First-principles data

crystal & space group & case & method & remark & result & experiment \\
\hline
gamma-LiBO₂ & - & - & r²SCAN & - & theoretical maximum bandgap in the neighbourhood of the Fermi energy 8.116 eV; theoretical energy gap between occupied and unoccupied states 8.116 eV & LiBO2 (P21/c): optical gap 7.56 eV (vacuum-UV transmission cutoff) \\
NaLiTa₂O₆ & No. 146 & - & PBE & doubtful & hole eff. mass (directional harmonic avg.) 2.241 m₀ & - \\
SrAg₂As₂ & No. 129 & (100) face, 6.6 Å thick & revPBE+D3(BJ) & - & D(E) averaged from about 0.2 eV below to about 0.2 eV above E_F 0.418 states/eV per atom & - \\
ordered PtS₀.₅Se₁.₅ & No. 156 & Vac_Se× (site 1 of 3), supercell size: 24 atoms & LDA & - & D(E) averaged from about 0.4 eV below to about 0.4 eV above E_F 0.309 states/eV per atom & - \\
Ge & I4/mmm & (101) surface, 10.3 Å film, hydrogen-capped & AM05 & - & theoretical band gap E_g 0.73 eV & - \\
brucite MgH2O2 & P-3m1 & sheet, 2 layers & rev-vdW-DF2 & - & EA 1.53 eV & - \\
ordered CuSe₀.₅Te₀.₅ & No. 25 & atomically thin sheet, 3-layer & revPBE+D3(BJ) & doubtful & electron work function 5.07 eV & - \\
MgSiO₃ & No. 12 & (001) face, 5.5 Å thick & revPBE & doubtful: it includes the strain energy of another functional's geometry & E_surf 1.25 J/m² & - \\
TaTi₂C₃ & No. 71 & (010) face, 6.6 Å thick & PBE & - & D(E) averaged from about 0.2 eV below to about 0.2 eV above E_F 0.222 states/eV per atom & - \\
Sr₃P₄ & No. 43 & (010) face, 12.9 Å thick & HSE06@PBE & - & valence band maximum below the vacuum level 3.60 eV & - \\
ordered Rb₀.₂₅Na₀.₇₅H & No. 221 & - & PET-MAD-S 1.6+D3(BJ) (machine-learned potential) & - & mean atomic volume 17.7 Å^3/atom & - \\
WGeSi & No. 107 & (110) face, 4.6 Å thick & PBEsol & - & E_surf 2.14 J/m² & - \\
Li2CoTiO4 & C2/m & (010) surface, 5.9 Å film & CHGNet 0.3.0 (machine-learned potential) & - & E_surf 0.68 J/m² & - \\
RbC8 & P6/mmm & (10-10) surface, 8.6 Å film & PBE & - & avg. NN distance r_NN 1.608 Å; film thickness measured between the outermost atomic centers 9.214 Å; separation of the closest pair of atoms 1.428 Å & - \\
MoTe2 & - & sheet & HSE06 & - & EA 3.64 eV & - \\
Ga₃PAs₂ & No. 44 & (010) face, 17.8 Å thick & SCAN & - & EA 4.04 eV & - \\